With r²SCAN, we obtain for the neutral bismuth vacancy in PtPd9Bi2 in P4/mmm, tetragonal (24-site supercell) an average nearest-neighbor outward relaxation at the defect site of -0.049 Å and a largest atomic shift in the host crystal of 0.136 Å.
With SOGGA, we obtain for the (100) face of ZnInNO in Pca21, orthorhombic (14.7-Å-thick slab) (remark: doubtful: it includes the strain energy of another functional's geometry) a surface energy of 1.16 J/m2.
With PET-OMat-S (machine-learned potential), we obtain for a neutral sulfur antisite on the selenium site (site 3 of 3) in Nb2SSe3 in P-6m2, hexagonal (36-site supercell, all Δμ = 0 relative to the elemental phases) (remark: doubtful: it includes the strain energy of another functional's geometry) an E_f of -0.34 eV.
Calculations on zinc replacing tin in MgCu4Sn in F-43m, cubic (1 out of 4) with r²SCAN yield a density of states within about 0.4 eV of the Fermi energy of 0.321 states/eV per atom.
With LDA, we obtain for the neutral fluorine vacancy in Rb2OsF6 in P-3m1, trigonal (27-site supercell) a density of states within about 0.4 eV of the Fermi energy of 0.474 states/eV per atom, a spin polarization near the Fermi level of -95.06 %, a total spin moment m_s of the cell of 7 Bohr magnetons and a largest atomic spin magnetic moment of 2.274 Bohr magnetons.
With PBEsol+DMFT, we obtain for Pt2NiTe6 in P-31m, trigonal a largest long-lived d-shell local moment in the paramagnetic state of 0.140 Bohr magnetons, a largest equal-time local magnetic moment of any d shell of 1.030 Bohr magnetons and a m*/m_band of 1.123.
Calculations on the (110) face of NbRu2RhAl2 in P4mm, tetragonal (8.6-Å-thick slab) with MACE-MPA-0 (machine-learned potential) yield a surface energy of 2.05 J/m2.
Calculations on La5RuSn2 in Pbam, orthorhombic with HSE06 yield a theoretical band gap of 0.00 eV.
Calculations on the (010) face of La2PdGe2 in C2/m, monoclinic (8.8-Å-thick slab) with PBEsol yield a density of states within about 0.2 eV of the Fermi energy of 0.689 states/eV per atom.
With HSE06+D3(BJ), we obtain for lutetium replacing titanium in TiS3 in P21/m, monoclinic (1 out of 8) a theoretical widest band gap in the vicinity of the Fermi level of 1.086 eV and a theoretical energy separation between the highest filled and lowest empty states of 0.000 eV. Measurements on undoped TiS3 (P21/m) find an optical gap of 1.0 eV (rounded literature value).
With r²SCAN, we obtain for Cr substituting for Pt in a sheet of MnPt3O8 (1 in 9) an electron affinity (EA) of 7.13 eV.
With PET-OMat-S (machine-learned potential), we obtain for antimony replacing arsenic (site 1 of 2) in Nb4AsP3 in Cm, monoclinic (1 out of 4) an energy of substitution of 1.55 eV.
Calculations on vanadium replacing indium in NaCl-type InSe (25% V-doped) with r²SCAN yield a density of states within about 0.4 eV of the Fermi energy of 0.453 states/eV per atom, a spin polarization near the Fermi level of 23.52 %, a total spin moment m_s of the cell of 3.027 Bohr magnetons and a largest atomic spin magnetic moment of 2.839 Bohr magnetons.
Calculations on the (10-10) face of Y6MnSn2 in P-62m, hexagonal (20.9-Å-thick slab) with optB88-vdW yield a net spin moment of 0.00 μB/atom.
Calculations on the (100) face of PdNiAu6 in I4/mmm, tetragonal (4.0-Å-thick slab) with HISS (remark: doubtful: it includes the strain energy of another functional's geometry) yield a surface energy of 0.85 J/m2.
With r2SCAN+SOC, we obtain for zirconium replacing scandium (4-fold site) in Sc5Si2Sb in Fmmm, orthorhombic (1 out of 20) (remark: doubtful: it includes the strain energy of another functional's geometry) an energy of substitution of 0.00 eV.